First-principles data

| formula | symmetry | case | experimental value | theory | remark | result |
|---|---|---|---|---|---|---|
| In3Al3P5Sb | P3m1, #156 | -3% biaxial strain in the (10-10) plane | - | DFT-r2SCAN | - | N(E) within ~0.4 eV of E_F 0.062 states/eV per atom; E_strain 19.22 meV atom⁻¹; mean in-plane stress σ_∥ (positive = tensile) -4.276 GPa |
| Hf4ZrCo5 | P4/mmm | - | - | PET-OMat-S (machine-learned potential) | without LO-TO splitting | top zone-centre optical mode 197 cm⁻¹ |
| ZnRhTe | F-43m, #216 | +2.4% biaxial strain in the (110) plane, other dimensions held | - | vdW-DF2 | - | N(E) within ~0.2 eV of E_F 0.664 states/eV per atom; mean magnitude of the group velocity on the Fermi surface 4.793 10⁵ m/s; E_strain 10.31 meV atom⁻¹; mean in-plane stress σ_∥ (positive = tensile) 3.066 GPa |
| ZrTi2MoN4 | R3m | - | - | PET-MAD-S 1.6 (machine-learned potential) | - | V/N 10.3 Å³ per atom |
| orthorhombic MnAl6 | - | -1.6% uniaxial strain along [010] | - | r²SCAN+rVV10 | - | N(E) within ~0.4 eV of E_F 0.297 states/eV per atom; E_strain 2.393 meV atom⁻¹; σ (uniaxial, tension positive) -3.180 GPa |
| NiAgCu2In2 | P3m1, #156 | - | - | PET-OMat-S (machine-learned potential) | - | minimum optical phonon frequency ω_min at the Γ point (imaginary modes negative) 60.83 cm⁻¹ |
| Sn2PtS6 | P-3m1, #164 | - | - | rev-vdW-DF2 | - | stiffness matrix element C33 27.50 GPa; stiffness matrix element C44 12.78 GPa; polycrystalline Poisson's ratio ν (Hill average) 0.239 |
| PbCoS2 | P4/nmm | - | - | PET-OMat-S (machine-learned potential) | - | stiffness matrix element C44 4.85 GPa; polycrystalline Poisson's ratio ν (Hill average) 0.382 |
| CdGeSe | P3m1, #156 | - | - | r²SCAN+rVV10 | - | calculated density 6.486 g/cc; average nearest-neighbour interatomic distance 2.771 Å; unit-cell parameter a 3.834 Å; ⟨d⟩ from the Cd site to its 6 NNs 2.901 Å |
| CoNiPd2 | P-6m2, #187 | - | - | DFT-r2SCAN | - | net magnetization 0.86 μB per atom |
| BaPdAgBiSb | Pma2, #28 | at 6 GPa | - | DFT (LDA) | - | N(E) within ~0.4 eV of E_F 0.372 states/eV per atom |
| RbLaSe2 | R-3m | - | volume 33.60 Å³/atom (153 K, diffraction) | CHGNet 0.3.0 (machine-learned potential) | - | V/N 34.7 Å³ per atom |